According to r2SCAN+rVV10, KInCr₂O₈ (R-3, No. 148) has a magnetic moment per atom of 0.0 μB per atom.
According to DD-r2SCANH with spin-orbit coupling, delafossite CuRhO₂ has a calculated band gap of 1.9 eV. In experiments on it, the band gap is 1.9 eV (3-layer polytype, powder, absorption edge in diffuse reflectance).
At the r2SCAN level, SrLaAl₃O₇ (Cmm2, No. 35) shows a calculated min. direct gap of 5.27 eV.
According to r2SCAN, Sr₂Au₃Bi (Imm2, No. 44) has a D_calc of 9.74 g/cm3, a formation energy ΔEcp relative to the most competing phases of 36 meV/atom, a cohesive energy Ec of 3.47 eV/atom and a N(EF) of 0.22 per eV per atom.
At the r2SCAN level, Rh4Cu (R-3m) shows a modulus of rigidity of 130 GPa and a Young's modulus of elasticity of 333 GPa.
At the r2SCAN+rVV10 level, Sc₆SeS₅ (C2/m, No. 12) shows a calculated band gap of 0.0 eV.
According to r2SCAN+rVV10, Mg₈Hg₁₆CSe₁₆S₈ (P1, No. 1) (NSP calculation) has a formation energy from the elements of -0.5 eV/atom.
According to RPBE, a (001) slab of ZrFe₅Si₃ (P4/mmm, No. 123) has an O adsorption energy (RPBE) of -1.204 eV.